Simulation summary

PET-OMat-S+D3(BJ) (machine-learned potential) run on W2S3Se (space group P21/m) finished: volume = 18.3 Å³/atom
SevenNet-0 (machine-learned potential) run on Hf3Co4Ni2Si6 (space group F222), ε_biax = -0.5% in the (001) plane finished: volume = 13.4 Å³/atom
rigid-ion Morse (force field) run on karrooite (MgTi2O5) (space group Cmcm), +0.5% biaxial strain in the (001) plane finished: volume = 11.7 Å³/atom; vs experiment: unstrained MgTi2O5 (Cmcm): volume = 11.37 Å³/atom (diffraction)
AM05 run on LaZn5 (space group P6/mmm) finished: volume = 17.2 Å³/atom; vs experiment: volume = 18.36 Å³/atom (296 K, diffraction)
r2SCAN+D3(BJ) run on WMo3S4Se4 (space group P3m1), -1% biaxial strain in the (0001) plane (remark: doubtful) finished: m_e* = 0.62 m0
PBE+D3(BJ)+SOC run on CsNaSe (space group F-43m) finished: lowest q = 0 optical phonon frequency ν_opt (minus sign if imaginary) = 122.3 cm-1
PBEsol run on Sn2GePb5 (space group Pmm2) finished: density = 7.611 g/cc, ⟨d_NN⟩ = 2.819 angstrom, lattice parameter a = 4.650 angstrom, cell parameter along the b axis = 9.413 angstrom, lattice constant c = 6.710 angstrom, avg. NN distance at the Pb site (4 neighbors) = 2.919 angstrom
PBE+D3(BJ) run on Hf2TiSe6 (space group P-3m1), ε_biax = +1.6% in the (11-20) plane finished: E_strain = 2.787 meV/atom, half-trace of the in-plane stress tensor (compression negative) = 1.275 GPa